Calculated properties

* Ba₂FeWO₆ double perovskite (Fm3̄m): DFT-PBEsol density of states within about 0.4 eV of the Fermi level 0.260 states/eV per atom, spin polarisation near the Fermi level -99.68 %, largest spin moment on one atom 3.651 μB; vs expt.: Ba2FeWO6 (I4/m): ordered moment = 3.49 μB (for Fe, 10 K, neutron powder diffraction)
* tetragonal Ca₃Cu₂ (P4/mbm), substitutional Y impurity at the Ca site (6-fold site), 1 out of 18: DFT-HSE06 density of states within about 0.4 eV of the Fermi level 0.577 states/eV per atom
* ZrRh5P (P4/mmm), neutral H interstitial, 28-atom cell: AM05 density of states within about 0.4 eV of the Fermi level 0.694 states/eV per atom
* monoclinic MgSc₂CSb (P2/m): DFT-r2SCAN density of states within about 0.4 eV of the Fermi level 0.436 states/eV per atom
* monoclinic Pd₇In₃ (C2/m): DFT-PBEsol (remark: doubtful: it relaxed to a cell whose proportions differ from the given one's by over 8%) density of states within about 0.4 eV of the Fermi level 0.355 states/eV per atom
* tetragonal LaZrGe (P4/nmm), neutral Ge vacancy defect, supercell of 24 atoms: vdW-DF3-opt2 density of states within about 0.4 eV of the Fermi level 1.263 states/eV per atom
* tetragonal Ti₁₂PtIn₃ (P4/mmm), neutral Pt on the In site (site 2 of 2), supercell of 32 atoms: DFT-r2SCAN density of states within about 0.4 eV of the Fermi level 1.300 states/eV per atom
* rhombohedral Co₃Ni₂Cu₃ (R3m), substitutional Fe impurity at the Co site (next to 9 Co and 3 Ni), doped with 8.33% iron: r²SCAN+rVV10 density of states within about 0.4 eV of the Fermi level 0.779 states/eV per atom, spin polarisation near the Fermi level -58.88 %, net spin moment of the cell 26.95 μB, largest spin moment on one atom 2.988 μB
* hexagonal Hf₅Ge₃ (P6₃/mcm), substitutional In impurity at the Hf site (8-fold site), 1 out of 20: DFT-HSE06 density of states within about 0.4 eV of the Fermi level 0.388 states/eV per atom
* orthorhombic YHfCu₁₀ (Pmmm), neutral Hf on the Cu site (site 3 of 5), supercell of 24 atoms: DFT-r2SCAN density of states within about 0.4 eV of the Fermi level 0.526 states/eV per atom
* SrZn2 (P63/mmc), Cd substituting for Zn (6-fold site), 1 in 24: DFT-PBEsol density of states within about 0.4 eV of the Fermi level 0.526 states/eV per atom
* ZrMoGe (Pnma): DFT (LDA) density of states within about 0.4 eV of the Fermi level 0.489 states/eV per atom